First-principles data

## Sr2HfMnO6 in P4/mmm, +2.4% biaxial strain in the (001) plane, other dimensions held
PBEsol results
remark: not the ground state
magnetic moment: 0.30 μB per atom

## Pt1 S1 Se3 V1 in P3m1, under +4.5% shear between [11̄00] and [0001]
r2SCAN+D3(BJ)-ATM results
D(E) averaged from about 0.2 eV below to about 0.2 eV above E_F: 0.456 states/eV per atom
near-E_F spin polarization: 75.42 %
largest local magnetic moment (spin contribution): 1.462 μ_B

## post-perovskite CaIrO₃, under biaxial strain of +0.5% in the (001) plane
RPBE results
magnetic moment: 0.10 μB per atom
experiment: unstrained CaIrO3 (Cmcm): saturation moment per atom 0.008 μB (polycrystal, 5 K, SQUID magnetometry)

## Bi1 S6 Sb3 in Cm
PBE+D3 results
effective mass of electrons: 0.20 mₑ

## O2 Sn1 in P3₂21
PBEsol results
static relative permittivity: 8.5
experiment: O2 Sn1 (P42/mnm): static permittivity 12.5

## LiCuZrS3 in Cmcm
PBE results
formation energy from the elements: -1.19 eV/atom

## Pt1 S2 Se2 Zr1 in P3̄m1
PBE+D3(BJ) results
theoretical density: 6.833 g/cc
mean NN distance: 2.537 Å
a-axis lattice constant: 3.634 Å
unit-cell parameter c: 10.80 Å
average Zr-site bond length (6 nearest neighbors): 2.668 Å

## cubic K3Sb in Fm-3m, at 2 GPa
PBE+D3 results
remark: without LO-TO splitting
highest Γ-point phonon frequency: 130 cm^-1

## Ge2 Ni1 Pt3 Si2 in Pm, under +4.5% shear between [010] and [100]
r2SCAN results
D(E) averaged from about 0.2 eV below to about 0.2 eV above E_F: 0.266 states/eV per atom

## Al1 Ga1 N2 in P3m1
PET-OMat-S (machine-learned potential) results
V/N: 11.2 A^3/atom

## Li1 Ni1 O4 V1 in Imma
PBE+U results
a-axis lattice constant: 5.833 Å
lattice parameter b: 5.959 Å
unit-cell parameter c: 8.241 Å

## Sn3Ge2C in Imm2
PBE+SOC results
remark: doubtful: it includes the strain energy of another functional's geometry
formation energy from the elements: 0.42 eV/atom